Compound & Symmetry & System & Method & Remark & Result & expt. \\
\hline
NaICl2 & R-3m, no. 166 & - & r²SCAN+SOC & - & calculated widest gap in the density of states around E_F 1.326 eV; calculated electronic gap between occupied and empty levels 1.326 eV & - \\
MgZnMo2N4 & P-3m1 & neutral N vacancy (next to 3 Mg and 3 Mo), 32-atom cell & DSH & - & calculated widest gap in the density of states around E_F 0.291 eV; calculated electronic gap between occupied and empty levels 0.291 eV; total magnetic moment per cell 1 μB; maximum local spin moment 0.391 μB & - \\
AlCsSe2 & Ama2, no. 40 & cadmium on the aluminum site, 1 in 8 & r²SCAN0 & - & calculated widest gap in the density of states around E_F 3.479 eV; total magnetic moment per cell 1 μB; maximum local spin moment 0.162 μB & - \\
AlGaIn2S6 & C2/c, no. 15 & zinc on the gallium site, 1 in 4 & HSE06 hybrid DFT & doubtful: the run may have ended in a false, metastable or unconverged electronic or spin state & calculated widest gap in the density of states around E_F 2.256 eV; calculated electronic gap between occupied and empty levels 0.000 eV & - \\
Ba3V2O8 & R-3m & - & r²SCAN+D3(BJ) & - & calculated widest gap in the density of states around E_F 4.185 eV; calculated electronic gap between occupied and empty levels 4.185 eV & optical gap 4.0 eV (rhombohedral, fundamental absorption boundary, optical absorption) \\
Cs2TeO2F4 & C2/m & Cl substituting for O, 1 in 8 & ωB97X & doubtful & calculated widest gap in the density of states around E_F 6.712 eV & - \\
wurtzite BP & P63mc & - & HSE12s & - & calculated widest gap in the density of states around E_F 1.637 eV; calculated electronic gap between occupied and empty levels 1.637 eV & BP (phase not stated): band gap 2.1 eV (indirect, approximate) \\
Al4P2AsSb & I-4, no. 82 & neutral arsenic-on-antimony antisite, 40-atom cell & DFT (PBEsol) & - & calculated widest gap in the density of states around E_F 1.167 eV; calculated electronic gap between occupied and empty levels 1.167 eV & - \\
AgRbI2 & I-4m2, no. 119 & - & SOGGA & - & calculated widest gap in the density of states around E_F 2.043 eV; calculated electronic gap between occupied and empty levels 2.043 eV & - \\
AuKRbP & Ama2, no. 40 & - & HSE06 hybrid DFT & - & calculated widest gap in the density of states around E_F 1.518 eV; calculated electronic gap between occupied and empty levels 1.518 eV & - \\
ZrTiHf2O8 & I-4, no. 82 & - & DFT (PBEsol) & - & calculated widest gap in the density of states around E_F 3.453 eV; calculated electronic gap between occupied and empty levels 3.453 eV & - \\
Zn7HgSeTe7 & Pm, no. 6 & neutral selenium-on-tellurium antisite (site 7 of 7), 32-atom cell & HSE06 hybrid DFT & - & calculated widest gap in the density of states around E_F 1.283 eV; calculated electronic gap between occupied and empty levels 1.283 eV & - \\
MoCuO4-III & - & hydrogen on the oxygen site (next to 1 Cu and 2 Mo), 6.25% H & HSE06 hybrid DFT & not the ground state; doubtful & calculated widest gap in the density of states around E_F 1.123 eV & - \\
ZnBeTe2 & Cm, no. 8 & neutral missing tellurium atom (site 1 of 4), 32-atom cell & DD-RSH-CAM & - & calculated widest gap in the density of states around E_F 2.502 eV; calculated electronic gap between occupied and empty levels 2.502 eV & - \\
Zn5MgSe4Te2 & P31m, no. 157 & - & r2SCAN meta-GGA & - & calculated widest gap in the density of states around E_F 1.865 eV; calculated electronic gap between occupied and empty levels 1.865 eV & - \\
hexagonal GaTe & P63/mmc & - & r²SCAN+rVV10 & - & calculated widest gap in the density of states around E_F 0.504 eV; calculated electronic gap between occupied and empty levels 0.504 eV & GaTe (P63/mmc): smallest direct gap 1.45 eV (film, optical transmission) \\